Computed values

MACE-MPA-0+D3(BJ) (machine-learned potential) gives a two-dimensional crystal of monoclinic BiSbS₃ (Cm) (3-layer) a cleaving energy of 0.3 J/m^2.
MACE-MPA-0 (machine-learned potential) gives the (112̄0) surface of trigonal SnSiGe₂ (P3m1) (slab thickness 6.2 Å, H-passivated) a surface formation energy with respect to the bulk and H₂ molecules of 0.264 J/m^2.
PET-OMat-S (machine-learned potential) predicts that SnGeSe2S2 (C2) has a G_VRH of 8.49 GPa, an isotropic Young's modulus in the Voigt–Reuss–Hill (VRH) scheme of 22.35 GPa, a max. Γ phonon freq. (computed cell) of 360.2 1/cm and an excess enthalpy over a mechanical mixture of I4̄ SnGeS₄ and I4̄ SnGeSe₄ of 1.688 meV per atom.
GGA-PBE gives a two-dimensional crystal of WMoSe₂Te₂ a conduction-band effective mass of 0.51 m₀.
DFT-LDA gives Ga substituting for Sn in inverse spinel Mg2SnO4 (Imma) (1 in 4) (remark: doubtful: it includes the strain energy of another functional's geometry) an energy of substitution of 1.5 eV.
GGA-PBE predicts that the (010) surface of orthorhombic InGa₂P₃ (Imm2) (17.7 Å slab) has a conduction band minimum below the vacuum level of 4.4 eV.
GGA-PBE predicts that the (010) surface of beta-NaFeO2-type zinc germanium dinitride (9.7 Å slab) has a mean nearest-neighbour distance of 1.881 angstrom, a distance between the top and bottom atomic planes of the slab of 8.486 angstrom and a minimum nearest-neighbour distance of 1.773 angstrom.
MS2 gives the (001) surface of rocksalt rubidium chloride (16.7 Å slab) a conduction band minimum below the vacuum level of 0.8 eV. Measurements on RbCl (Fm-3m) find an electron affinity of 0.5 eV (film, photoelectric yield with synchrotron radiation).
PET-OMat-S (machine-learned potential) gives a neutral missing sodium atom in orthorhombic NaFeN (Cmc2₁) (biaxially strained by -1% in the (101̄0) plane (ordered-cell indices), supercell of 24 atoms, chemical potentials of the pure elements) an E_f of 0.4 eV.
GGA-PBEsol gives triclinic Al₅InP₃As₃ (P1) (remark: doubtful) a conduction-band effective mass of 0.32 m₀.
r2SCAN meta-GGA gives the (100) surface of monoclinic Ta₂Nb₃WC₆ (C2/m) (4.7 Å slab) (remark: doubtful: it includes the strain energy of another functional's geometry) a surface energy per unit area of 3.3 J/m^2.
rSCAN gives a neutral missing carbon atom (next to 6 Zr) in cubic Zr₃TiC₄ (Pm3̄m) (32-atom supercell) a D(E) averaged from about 0.4 eV below to about 0.4 eV above E_F of 0.187 states/eV per atom.